Simulation summary

* LiHfS2 (P63/mmc): G₀W₀@r2SCAN G0W0 electron inelastic mean free path at 5 eV 0.6 nm, G0W0 quasiparticle lifetime of holes 2 eV below the Fermi level 13.4 fs, hole IMFP at 2 eV (G0W0) 3.8 nm
* Pd6Ag5Zn (P2/m): DFT-r2SCAN net magnetization 0.0 Bohr magnetons per atom
* CaLa(O2)2F (Cmcm): DFT-r2SCAN net magnetization 0.0 Bohr magnetons per atom
* thallium monotelluride (TlTe) (R3m): r2SCAN+rVV10 shear modulus of elasticity 10 GPa, Young's modulus 26 GPa
* 1T-titanium(IV) telluride (P-3m1): optB88-vdW mean atomic volume 28 Å3/atom; vs experiment: volume 26.76 Å³/atom (diffraction)
* NaSrScBr6 (P-31c), temperature: 300: DFT-r2SCAN lattice thermal conductivity along the most conductive direction at 300 K (BTE, r2SCAN) 0.68 W/mK, isotropic average of the lattice thermal conductivity tensor at 300 K without isotopic disorder (phonon Boltzmann equation, r2SCAN meta-GGA) 0.66 W/mK, τ_4ph⁻¹/τ_tot⁻¹ for heat-carrying modes (r2SCAN-BTE, T = 300 K) 20.2 %, Λ at κ_cum/κL = 0.5 (r2SCAN phonon BTE, 300 K) 5.0 nm, a-axis lattice thermal conductivity at 300 K (r2SCAN, phonon BTE) 0.65 W/mK, b-axis κl at T = 300 K obtained by solving the BTE with the r²SCAN functional 0.65 W/mK
* HgAlSbTe (Pmm2): r2SCANh net magnetization 0.0 Bohr magnetons per atom
* Al2SnSb2 (Pnma): HSE06+D3 calculated minimum vertical gap between the valence and conduction bands 1.27 eV, calculated fundamental gap including spin–orbit effects 0.97 eV, D_calc 4.73 g cm⁻³, decomposition energy ΔEd (compound minus competing phases) 39 meV atom⁻¹
* ordered LaGdCuZr0.5Ti0.5O6 (P21): r2SCAN+U formation energy from the elements -3.2 eV/atom
* Rh3Sn2Ge (P-6): DFT-r2SCAN formation energy from the elements -0.5 eV/atom
* rubidium bismuth double molybdate (RbBiMo2O8) (P-3m1): DFT-r2SCAN mean atomic volume 21 Å3/atom
* LiPd2P (Fm-3m): DFT-r2SCAN mean atomic volume 13 Å3/atom
* ReAl2 (I4/mmm): DFT-r2SCAN calculated Eg 0.0 eV
* Rb2KAg9Au6 (P6/mmm): DFT-r2SCAN shear modulus of elasticity 26 GPa, Young's modulus 70 GPa
* Zn2BeSe2Br2 (P-4m2): DFT-HSE06 calculated minimum vertical gap between the valence and conduction bands 3.56 eV, D_calc 4.50 g cm⁻³, decomposition energy ΔEd (compound minus competing phases) 44 meV atom⁻¹
* ordered Mg0.5Zn0.5S (P3m1): DFT-HSE06 calculated Eg 3.7 eV
* Au3AsS3 (P-43m), (211)-oriented surface: r2SCAN+rVV10 (remark: perhaps lowered by a distortion) surface energy per unit area 0.5 J m-2
* Y4Ni3HfO14 (R-3m), temperature: 300: r2SCAN+U κL along c at 300 K (r2SCAN+U, phonon BTE) 4.06 W/mK
* ordered Cs2SnBr1.5Cl4.5 (P4mm): DFT-r2SCAN B0 12 GPa
* RuOs3Al12 (P-6m2): DFT-HSE06 calculated Eg 0.0 eV
* GaTiTaO6 (P42nm): DFT-r2SCAN mean atomic volume 11 Å3/atom
* half-Heusler HfIrBi: r2SCAN+rVV10 mean atomic volume 22 Å3/atom
* GdScRuB6 (Pbam): DFT-r2SCAN shear modulus of elasticity 209 GPa, Young's modulus 476 GPa
* bismuth metasilicate (Bi2SiO5) (Cmc21), (310)-oriented surface: DFT-r2SCAN surface energy per unit area 0.7 J m-2
* CaMg2Bi2 (P-3m1): r2SCAN+rVV10 shear modulus of elasticity 27 GPa, Young's modulus 66 GPa
* Cu4MgNb2Te8 (C2), temperature: 600, bands: hse06, carriers: holes, doping: 19: r2SCAN's bands fitted to HSE06's (with spin-orbit coupling) E_CBM − E_VBM of the bands used (HSE06+SOC) 1.35 eV
* Cs3TaTe4 (Pnma), (110) surface: r2SCAN+rVV10 surface energy per unit area 0.2 J m-2
* TiBeB (Imma): DFT-r2SCAN shear modulus of elasticity 166 GPa, Young's modulus 381 GPa
* ZnGaGeN3 (C2221), (301)-oriented surface: DFT-r2SCAN surface energy per unit area 2.1 J m-2
* Ni2HgCd (Fdd2): DFT-r2SCAN net magnetization 0.3 Bohr magnetons per atom
* GeSbSe (P-3m1): rev-vdW-DF2 formation energy from the elements -0.1 eV/atom
* Sc2Hf4Zr4Co9CuBi10 (P-4), temperature: 300: Boltzmann equation in PET-MAD, on a structure that the potential relaxed and DFT didn't MLIP-BTE ⟨κ_lat⟩ at 300 K 7.01 W/mK, largest principal value of the lattice thermal conductivity tensor at 300 K (machine learning interatomic potential, phonon BTE) 8.67 W/mK, lattice thermal conductivity along the least conductive direction at 300 K (BTE, machine-learned potential) 6.18 W/mK, lattice thermal conductivity anisotropy ratio κ_max/κ_min at 300 K (BTE, machine-learned potential) 1.40, MLIP-BTE average κ_lat at 300 K with no isotope scattering 7.04 W/mK, average phonon broadening relative to mode frequency at 300 K from the BTE with a machine-learning force field 0.63 %